Task: estimate the r²SCAN result for VCuAu2 [P4/mmm].
Answer: V/N 15.2 Å3/atom

Measurements on Sr2Pd3P3 (Pmmm) find a volume of 18.92 Å³/atom (diffraction).
Q: What does r²SCAN give for Sr2Pd3P3 [Immm]?
A: The V/N is 19.1 Å3/atom.

Task: estimate the r2SCAN+rVV10 result for TiCoRb₂S₄ [Fddd, No. 70].
Answer: V/N 27.3 Å3/atom

In experiments on Ho4Ni10Ga21 (C2/m), the volume is 15.07 Å³/atom (diffraction).
Q: What does r²SCAN give for Ho4Ni10Ga21 [C2/m]?
A: The V/N is 15.0 Å3/atom.

Task: estimate the r2SCAN+rVV10 result for C₇H₈Cl₃N [P2₁/c, No. 14].
Answer: V/N 11.2 Å3/atom

Q: What does r²SCAN give for RuCu₂O₅ [C2/m, No. 12]?
A: The V/N is 13.2 Å3/atom.

Q: What does r2SCAN+rVV10 give for Ga₂Cd₅Se₈ [I-4m2, No. 119]?
A: The V/N is 26.9 Å3/atom.

Q: What does r2SCAN+U+rVV10 give for VRb₂I₅Br [Fmm2, No. 42]?
A: The V/N is 37.6 Å3/atom.